{"compound": "Tl2HgGeTe4", "space_group": "I-42m", "system": "(100) surface, 12.5 Å film", "method": "HISS", "calculated smallest direct gap [eV]": 1.409}
{"compound": "Na2TiTeO6", "space_group": "R-3", "system": "(11-20) surface, 5.4 Å film", "method": "HISS", "calculated smallest direct gap [eV]": 5.110}
{"compound": "Ca2PtO4 (100)", "space_group": "Pbam", "system": "film thickness 11.4 Å", "method": "vdW-DF-C09", "calculated smallest direct gap [eV]": 0.693}
{"compound": "yttrium(III) fluoride (YF3)", "space_group": "P-3c1", "system": "(0001) slab, film thickness 10.4 Å", "method": "DFT (LDA)", "calculated smallest direct gap [eV]": 7.252}
{"compound": "SrCaAg2As2", "space_group": "P-3m1", "method": "HISS", "calculated smallest direct gap [eV]": 0.707, "hole mass (harmonic mean over directions) [m_e]": 0.095}
{"compound": "In3Ga5Se4S4", "space_group": "Pm", "method": "HSE06+D3(BJ)", "calculated smallest direct gap [eV]": 1.766, "hole mass (harmonic mean over directions) [m_e]": 0.380}
{"compound": "NaCd2InS4 (100)", "space_group": "I-42m", "system": "film thickness 12.1 Å", "method": "hybrid DFT (HSE06)", "calculated smallest direct gap [eV]": 2.330}
{"compound": "Hf2Ti2SnS10", "space_group": "C2/m", "method": "HSE12s", "calculated smallest direct gap [eV]": 1.594, "hole mass (harmonic mean over directions) [m_e]": 0.750}
{"compound": "RbKMgH4", "space_group": "I4mm", "method": "DFT (r2SCAN)", "calculated smallest direct gap [eV]": 4.188}
{"compound": "InAl2As3 (010)", "space_group": "Cc", "system": "film thickness 12.3 Å", "method": "DFT (r2SCAN)", "calculated smallest direct gap [eV]": 1.855}
{"compound": "Pb2CdSeTe2 (11-20)", "space_group": "P3m1", "system": "film thickness 8.7 Å", "method": "hybrid DFT (HSE06)", "calculated smallest direct gap [eV]": 1.837}
{"compound": "BaZrN2 (100)", "space_group": "P4/nmm", "system": "film thickness 6.2 Å", "experimental value": "bulk BaZrN2 (P4/nmm): smallest direct gap = 1.99 eV (298 K, diffuse reflectance)", "method": "DFT (r2SCAN)", "calculated smallest direct gap [eV]": 1.453}